First-principles data

tetragonal Li₃SbTe₄ in I4̄2m / MACE-MPA-0 (machine-learned potential) / volume per atom 32.5 Å³/atom
trigonal CaRbSbI₆ in P312, under biaxial strain of -0.75% in the (0001) plane / r²SCAN / volume per atom 48.6 Å³/atom
trigonal Bi₄As₂Se₃ in P3̄m1, under uniaxial strain of -2% in the [11̄00] direction / SevenNet-l3i5+D3(BJ) (machine-learned potential) / volume per atom 27.0 Å³/atom
monoclinic ordered SrMgPdSn₁.₅Ge₀.₅ in C2 / HISS / volume per atom 24.0 Å³/atom
HfZrS2Te2 in Cm / r²SCAN+D3(BJ) / volume per atom 27.1 Å³/atom
wurtzite CdSe in P6₃mc, under biaxial strain of +1% in the (101̄0) plane / vdW-DF / volume per atom 31.2 Å³/atom [measured: unstrained CdSe (P63mc): volume 28.05 Å³/atom (diffraction)]
orthorhombic intermetallic Mo₂WAl₉ in Fmmm / GGA-PBEsol / volume per atom 14.9 Å³/atom
C11b PdTi₂, under uniaxial strain of -0.75% in the [100] direction / LDA / volume per atom 15.0 Å³/atom [measured: unstrained PdTi2 (I4/mmm): volume 16.00 Å³/atom (diffraction)]
orthorhombic ordered Hf₀.₂₅Zr₀.₇₅O₂ in C222 / r²SCAN+D3(BJ)-ATM / volume per atom 14.2 Å³/atom
monoclinic GaAgSeTe in Cc, pressurized to 6 GPa / MACE-MPA-0 (machine-learned potential) (remark: doubtful: this method may have relaxed the cell to another structure than the given one) / volume per atom 24.9 Å³/atom
orthorhombic intermetallic Nb₅Mo in Cmmm / r²SCAN+SOC / volume per atom 17.6 Å³/atom
A15 Mo₃Ge in Pm3̄n / r²SCAN / volume per atom 15.0 Å³/atom
cubic cesium potassium aluminum hydride Cs₂KAlH₆ in Fm3̄m / GGA-PBEsol / volume per atom 16.6 Å³/atom
pyrite-type GeN₂, under biaxial strain of +0.5% in the (001) plane / GGA-PBEsol / volume per atom 8.6 Å³/atom
tetragonal intermetallic AgInSn in P4₂/mmc / r²SCAN+D3(BJ)+SOC / volume per atom 24.1 Å³/atom
monoclinic silver zinc scandium selenide AgZnScSe₃ in Cm / LDA / volume per atom 24.5 Å³/atom